| crystal | symmetry | measured | functional | remark | result |
|---|---|---|---|---|---|
| pyrite-type nickel disulfide | - | formation enthalpy = -131.4 kJ/mol (298 K) | HSE06+D3 | D3 may have made this false | heat of formation -0.70 eV per atom |
| Sn2Ta2O7 | Fd-3m | a = 10.47 Å (diffraction) | HSE06 hybrid DFT | - | a-axis length 10.625 Å |